DFT results

Crystal	Case	Functional	Volume per atom [A^3/atom]	measured
germanium	-0.75% isotropic strain within the (001) plane	GGA-PBE	23.8	unstrained Ge (Fd-3m): volume = 22.63 Å³/atom (diffraction)